First-principles data

crystal; space group; case; method; remark; atomic volume [Å³/atom]; experiment
vanadium silver carbide (V5AgC2); Immm, no. 71; -; PET-MAD-S 1.6 (machine-learned potential); -; 11.7; -
intermetallic Mn3Fe3PtCo; P4mm, no. 99; -; DFT (PBEsol); doubtful; 11.1; -
intermetallic ZrMg2Ga; I4/mmm, no. 139; -; OFR2; -; 20.0; -
Hg3 S2 Se1; P-4m2, no. 115; P-4m2 order with 22% unlike pairs; SG4; -; 26.6; -
SnS2; Fd-3m; at 1 GPa; hybrid DFT (HSE06); -; 23.0; -
Hf2CoCu3Al2; P3m1; -0.8% uniaxial strain along [11-20]; MACE-MPA-0 (machine-learned potential); -; 15.0; -
tantalum niobium oxide (TaNbO5); Pm, no. 6; at 2.5 GPa; DFT (r2SCAN); -; 13.7; -
Ca1 O3 Sb1; R-3, no. 148; -; DFT (r2SCAN); -; 13.6; -
tin iodide (SnI3); R-3, no. 148; -; PET-OMat-S+D3(BJ) (machine-learned potential); -; 46.9; -
intermetallic Pt5Ru2Al7; Cmmm, no. 65; -; PET-OMat-S (machine-learned potential); -; 14.3; -
Fe3CoPd4; P4/mmm; -; SevenNet-l3i5 (machine-learned potential); -; 13.9; -
Al4Zr2C5; R-3m; +0.5% uniaxial strain along [1-100]; DFT (PBEsol); -; 11.9; unstrained Al4Zr2C5 (R3m): volume 11.86 Å³/atom (diffraction)
C2 Ge1 Pb2 Sn1; I-4m2, no. 119; -; PET-OMat-S (machine-learned potential); -; 22.6; -
Na2 S2 Sn1 Te1; Imm2, no. 44; -; PET-OMat-S (machine-learned potential); -; 32.9; -
tantalum platinum germanide (TaPt6Ge); P4/mmm, no. 123; -; DFT (PBEsol); -; 15.3; -
intermetallic MnNi2; C2/m, no. 12; +0.75% uniaxial strain along [010]; MEAM (force field); -; 11.5; -